Q: What does DFT (PBE) give for YSc₂InN₄ (P4/mmm, tetragonal)?
A: The hole effective mass mh* harmonically averaged over directions is 0.364 m₀, the shear modulus (VRH average) is 115.6 GPa, the polycrystalline Young's modulus (Hill) is 284.3 GPa, the c11 is 339.5 GPa and the c12 is 64.95 GPa.

Q: What does optB86b-vdW give for Cd₂ZnO₃ (P6̄m2, hexagonal)?
A: The E_f is -1.2 eV per atom.

Task: estimate the rSCAN result for TiNbCo₄ (F4̄3m, cubic).
Answer: density of electronic states g(E) within roughly 0.2 eV on either side of the Fermi level 1.395 states/eV per atom

Task: estimate the DFT (PBE) result for Mn₆InGaC₂ (P4/mmm, tetragonal) (ε_biax = +3% in the (001) plane).
Answer: density of electronic states g(E) within roughly 0.2 eV on either side of the Fermi level 0.940 states/eV per atom, spin polarisation near the Fermi level -36.83 %, maximum local spin moment 2.179 μB and avg. in-plane stress (+ = tension) 3.455 GPa

Task: estimate the PBE+SOC result for NaCl-type hafnium monocarbide (+0.5% strain applied along the [001] axis).
Answer: calculated VBM–CBM gap 0.0 eV

Task: estimate the PW91 result for InAlAsSb (Pmm2, orthorhombic) (remark: doubtful: the gap is so narrow that the bands may be crossed or inverted).
Answer: calculated VBM–CBM gap 0.1 eV

Q: What does DFT (PBEsol) give for manganese dioxide (Pa3̄, cubic)?
A: The density of electronic states g(E) within roughly 0.4 eV on either side of the Fermi level is 0.333 states/eV per atom, the spin polarisation near the Fermi level is 21.48 % and the maximum local spin moment is 2.784 μB.
Experiment gives MnO2 (P42/mnm) an ordered moment of 2.34 μB (for Mn).

Q: What does DFT (PBE) give for AlCNi3 (Pm-3m) (-2.25% biaxial strain in the (001) plane)?
A: The calculated density is 6.855 g/cm^3, the mean nearest-neighbour distance is 2.011 Å, the shortest center-to-vertex distance in the Ni coordination polyhedron is 1.844 Å, the maximum first-shell Ni–neighbour separation r_max is 1.915 Å and the ε⊥ (normal to the (001) plane) is 1.488 %.

Task: estimate the DFT (PBEsol) result for CoFe2O4 (Fd-3m) (+1.5% biaxial strain in the (001) plane).
Answer: volume 9 Å³ per atom

Task: estimate the DFT (r2SCAN) result for Al₃PAsSb (P3m1, trigonal).
Answer: c33 147.3 GPa, c44 36.18 GPa, ν (Hill average) 0.255, Vickers hardness (empirical model) 6.277 GPa, longitudinal sound velocity vl (polycrystalline) 5.975 km s⁻¹ and vt (polycrystal) 3.426 km s⁻¹

Q: What does DFT (r2SCAN) give for MoPt2-type VNi₂ (-1% strain applied along the [100] axis)?
A: The density of electronic states g(E) within roughly 0.2 eV on either side of the Fermi level is 0.798 states/eV per atom, the Fermi velocity averaged over the Fermi surface is 3.744 10⁵ m/s, the strain energy is 0.744 meV atom⁻¹ and the longitudinal stress in uniaxial tension (+) or compression (−) is -2.236 GPa.

Q: What does DFT (PBE) give for SrBaTi₂O₆ (P4/mmm, tetragonal)?
A: The calculated VBM–CBM gap is 1.8 eV.
In the lab, Ba0.5Sr0.5TiO3 (alloy, Pm-3m) shows an optical gap of 3.2 eV (film, spin-coated at 8000 rpm on Si, annealed at 850 C, Tauc plot from reflectance).

Q: What does LAK give for SnVGe₂ (P4̄m2, tetragonal)?
A: The density of electronic states g(E) within roughly 0.2 eV on either side of the Fermi level is 0.464 states/eV per atom, the Fermi velocity averaged over the Fermi surface is 2.683 10⁵ m/s, the spin polarisation near the Fermi level is 78.97 % and the maximum local spin moment is 1.451 μB.

Task: estimate the DFT (PBE) result for MgZn₃S₂Se₂ (P3m1, trigonal) (remark: without LO-TO splitting).
Answer: highest Γ-point phonon frequency 363 cm-1

Task: estimate the DFT (PBE) result for BaTi₂HfO₆ (R3, rhombohedral) (remark: doubtful).
Answer: magnetic moment 0.2 μB/atom

Task: estimate the MACE-MPA-0 (machine-learned potential) result for TiWAgCu₂ (I4mm, tetragonal).
Answer: E_f 0.2 eV per atom

Q: What does DFT (r2SCAN) give for Pb₂HfSnO₆ (P4/mmm, tetragonal) (at p = 10 GPa)?
A: The volume is 13 Å³ per atom.

Q: What does DFT (PBEsol) give for SnGe3 (R3m) (+1% biaxial strain in the (11-20) plane)?
A: The lattice parameter c is 20.70 Å, the calculated density is 5.348 g/cm^3, the mean nearest-neighbour distance is 2.522 Å, the shortest center-to-vertex distance in the Sn coordination polyhedron is 2.603 Å, the maximum first-shell Sn–neighbour separation r_max is 2.666 Å and the ε⊥ (normal to the (112̄0) plane) is -0.590 %.

Q: What does DFT (r2SCAN) give for H12CuGeN2O6 (P-1)?
A: The average electron effective mass is 3.38 m₀.

Task: estimate the PBE+D3(BJ) result for montroydite (mercury(II) oxide) (remark: without LO-TO splitting).
Answer: highest Γ-point phonon frequency 558 cm-1

Q: What does DFT (LDA) give for scandium tantalate (P2/c, monoclinic) (at p = 10 GPa)?
A: The volume is 11 Å³ per atom.

Task: estimate the PET-OMAD-S (machine-learned potential) result for In₃AsSb₂ (I4̄m2, tetragonal).
Answer: E_f -0.1 eV per atom

Q: What does DFT (PBEsol) give for InAlN₂ (P3m1, trigonal) (ε_biax = +1.6% in the (0001) plane)?
A: The lowest Γ-point phonon frequency excluding acoustic modes (imaginary reported as negative) is 147.3 cm-1.

Task: estimate the DFT (PBE) result for a sheet of BiSbI6 (-1% uniaxial strain along a shortest lattice vector).
Answer: strain energy 0.232 meV atom⁻¹ and uniaxial stress (tension positive) -0.102 N/m

Task: estimate the DFT (PBEsol) result for IrCu₇ (P4/mmm, tetragonal) (+0.75% strain applied along the [110] axis).
Answer: volume 12 Å³ per atom

Q: What does GW (G₀W₀@PBEsol) give for YScInN₃ (I4mm, tetragonal)?
A: The calculated VBM–CBM gap is 1.5 eV.

Q: What does rigid-ion Morse (force field) give for SnGe2SiO8 (P-1) (+2% biaxial strain in the (001) plane)?
A: The volume is 10 Å³ per atom.

Task: estimate the PET-MAD-S 1.6 (machine-learned potential) result for Hf2Ti3N5 (R-3m) (-1% biaxial strain in the (0001) plane).
Answer: volume 10 Å³ per atom

Q: What does DFT (PBE) give for Ga3AlP3As (R3m)?
A: The calculated VBM–CBM gap is 1.4 eV.

Task: estimate the DFT (PBEsol) result for CoCu (P6₃/mmc, hexagonal).
Answer: density of electronic states g(E) within roughly 0.2 eV on either side of the Fermi level 1.007 states/eV per atom, Fermi velocity averaged over the Fermi surface 3.287 10⁵ m/s, spin polarisation near the Fermi level -67.59 % and maximum local spin moment 1.711 μB

Task: estimate the DFT (PBE) result for NiAuMg₂ (P4/mmm, tetragonal) (ε_biax = -0.5% in the (110) plane).
Answer: calculated VBM–CBM gap 0.0 eV

Q: What does HSE06@PBE give for In3GaP4 (P-4m2) (+1.6% biaxial strain in the (001) plane)?
A: The calculated VBM–CBM gap is 1.1 eV.
Experiment gives In0.75Ga0.25P (P63mc) a band gap of 1.6 eV (nanostructure, 10 K, photoluminescence assigned to band-to-band emission).